Calculated properties

| crystal | space group | theory | volume [Å³/atom] | experiment |
|---|---|---|---|---|
| IrS2 | C2/m | r²SCAN | 18.8 | IrS2 (Pnma): volume = 16.54 Å³/atom (diffraction) |
| Cs2Li3InS4 | I-42d | r²SCAN | 25.1 | - |
| Ni2Hf3Ta2O13 | C2/m | GGA-PBE | 13.3 | - |
| La2GaGe2 | C2/c | r²SCAN | 24.5 | - |